DFT results

HSE06 predicts that CoSn [P2₁/m] has a computed E_gap of 0.00 eV. Experimentally, CoSn (P6/mmm) has a band gap of 0 eV (metallic, no gap).

HSE06 predicts that L12 Fe3Ga [Pm-3m] (+3% shear strain between [001] and [110]) has a lowest optical-branch frequency at the BZ center (negative for an imaginary mode) of 189.0 cm⁻¹.

PBEsol gives DyRuSi3 [I4mm] a crystallographic density D_x of 6.955 g/cm^3, a mean distance to the closest neighbouring atom of 2.449 Å, a lattice constant a of 4.101 Å, a c of 9.875 Å and an average Ru-site bond length (5 nearest neighbors) of 2.317 Å.

r2SCAN predicts that ZrSi₃C₄ [Amm2] has a conduction-band effective mass of 0.43 mₑ.

r2SCAN gives CsKRbIrH6 [F-43m] a static k value of 8.6.

HSE06 gives hafnium oxide [P4₂/nmc] ((100) in-plane biaxial strain of -1.2%) a computed E_gap of 6.30 eV. As measured, unstrained HfO2 (phase not stated) has a band gap of 5.8 eV (approximate value).

MACE-MPA-0 (machine-learned potential) predicts that PbGeTe₄ [I422] (ε_biax = +1% in the (001) plane, all other strains zero) has a strain-induced change in total energy of 1.796 meV/atom and an average in-plane stress (tensile positive) of 0.896 GPa.

RS-DDH predicts that KBiTi₂O₆ [Pmm2] has a computed E_gap of 4.84 eV. As measured, K0.5Bi0.5TiO3 (alloy, P4mm) has an optical gap of 3.01 eV (ceramic, direct, UV-visible).